{"compound": "TaW3Rh2", "space_group": "Cmmm", "method": "PBEsol", "heat of formation [eV/atom]": -0.1}
{"compound": "AgCoB", "space_group": "P4/nmm", "system": "on the lattice of MgCoB", "method": "SCAN", "near-Fermi-level density of states (DOS, window half-width ≈ 0.2 eV) [states/eV per atom]": 0.433}
{"compound": "orpiment (As2S3)", "space_group": "P21/c", "method": "BEEF-vdW", "remark": "doubtful: it relaxed to a cell whose proportions differ from the given one's by over 8%", "volume [Å³ per atom]": 28, "experiment": "volume = 23.38 Å³/atom (diffraction)"}
{"compound": "Hf4PtPd", "space_group": "P4/mmm", "method": "PBEsol", "bulk elastic modulus [GPa]": 156}
{"compound": "CdSnN2", "space_group": "R-3m", "method": "r2SCAN", "calculated density [g/cc]": 8.456, "average nearest-neighbor distance ⟨dNN⟩ [Å]": 2.283, "a-axis lattice constant [Å]": 3.255, "lattice parameter c [Å]": 16.64, "average Sn-site bond length (6 nearest neighbors) [Å]": 2.225}
{"compound": "RbCa3ZnPAs2", "space_group": "Pmm2", "method": "r2SCANh", "calculated smallest direct gap [eV]": 0.925}
{"compound": "SnSTe", "space_group": "P-6m2", "system": "in the unit cell of TiSTe", "method": "rVV10", "min. optical phonon freq. at Γ (imag. as negative) [cm^-1]": 31.70}
{"compound": "MnVF6", "space_group": "R-3", "method": "TASK", "near-Fermi-level density of states (DOS, window half-width ≈ 0.2 eV) [states/eV per atom]": 0.550, "spin polarization around the Fermi energy [%]": 100, "highest spin magnetic moment among all atomic sites [Bohr magnetons]": 4.510}
{"compound": "Mo2Ga", "space_group": "I4/mmm", "method": "PBEsol", "single-crystal elastic constant C13 [GPa]": 156.7, "single-crystal elastic constant C33 [GPa]": 317.9, "single-crystal elastic constant C44 [GPa]": 86.00, "intraband plasma frequency ωp (isotropic average) [eV]": 4.909, "free-carrier plasma energy in the ab plane [eV]": 4.668, "ħω_p,c [eV]": 5.357}
{"compound": "Sn2HfSiO8", "space_group": "Cmm2", "method": "PBEsol", "static dielectric constant": 16}
{"compound": "BaCa3S4", "space_group": "Cmmm", "method": "r2SCAN", "min. optical phonon freq. at Γ (imag. as negative) [cm^-1]": 91.34, "direction-averaged optical dielectric constant": 4.588, "static refractive index n(0) averaged over directions": 2.142}
{"compound": "CsHO", "space_group": "Cmc21", "system": "(001) biaxial strain, ε∥ = +3%, ε⊥ = 0", "method": "r2SCAN", "static dielectric constant": 14}